Calculated properties

SeTe7V3W (Pm) by rev-vdW-DF2 -> density of states within about 0.4 eV of the Fermi energy 0.654 states/eV per atom
PbSiGe2 (P3m1), +3% biaxial strain in the (0001) plane by PBE -> density of states within about 0.2 eV of the Fermi energy 0.153 states/eV per atom
As6Ta5 (P63/mcm) by SevenNet-0 (machine-learned potential) -> atomic volume 18.1 Å^3/atom
GeSc2Se4, 2D slab, biaxial in-plane strain ε = -1.5% by rev-vdW-DF2 -> elastic strain energy 3.956 meV per atom, avg. in-plane σ_2D (tension > 0) -2.319 N/m
NbO8ScSi2 (I-4m2) by PBE -> atomic volume 10.6 Å^3/atom
AsCa4O3Rb (P-6m2), [0001] axis strained uniaxially by +1.6% by PET-OMat-S (machine-learned potential) -> atomic volume 25.4 Å^3/atom
Au2MoO6Ti (P4/mmm) by MACE-MPA-0 (machine-learned potential) -> atomic volume 12.4 Å^3/atom
AlN (F-43m), -1% biaxial strain in the (111) plane by GW (G0W0 from PBE) -> calculated min. direct gap 5.680 eV; vs experimental value: AlN (F-43m): smallest direct gap = 5.93 eV (film, spectroscopic ellipsometry)